First-principles data

formula  space group  case  method  computed energy gap [eV]  lab value
Mg₃Sr  Fm-3m  -  LDA  0.00  -
Na₂InAlSe₄  I-4  -  MN12-SX  2.74  -
SrAgZn  Imm2  -  HSE06  0.00  -
RbAgH₂Cl₄  I222  fixed RbAgH₂Br₄ cell  MN12-SX  4.08  -
Cs₂PbCl₂At₂  I4/mmm  +2% axial strain along [110] at fixed cross-section  B3LYP  3.45  -
Ru₃Ni₂Al₅  P2/m  -  r2SCAN  0.00  -
GaAlB₂N₄  R3m  -1% isotropic strain within the (0001) plane  HSE06  3.89  -
HgCdC4N4S4  I-4  -  HSE06  3.60  band gap 3.27 eV
YSc3Ga2N6  P2/m  -  WC  0.47  -
BaCaSnF₈  Cm  -  r2SCAN  5.33  -
BaCaBO₃F  P-6  -  r²SCAN0  5.93  -
K2NiF4-type Rb₂MgF₄  -  -  AK13  10.54  -